Crystal; Space group; System; Theory; Average volume per atom [A^3/atom]; experiment
tetragonal BaCu2Se2; I4/mmm; -; r2SCAN; 21.5; volume = 21.52 Å³/atom (diffraction)
α-Tl; -; under 0.5 GPa; PET-OMat-S (machine-learned potential); 31.0; Tl (P63/mmc) at ambient pressure: volume = 28.04 Å³/atom (5 K, diffraction)
CsCl-type AuZn; -; biaxial ε_∥ = -0.8%, (001) plane; PBEsol; 15.3; unstrained AuZn (Pm-3m): volume = 16.23 Å³/atom (diffraction)
B2 YZn; Pm-3m; -3% uniaxial strain along [001]; MACE-MPA-0 (machine-learned potential); 22.6; unstrained YZn (Pm-3m): volume = 22.90 Å³/atom (diffraction)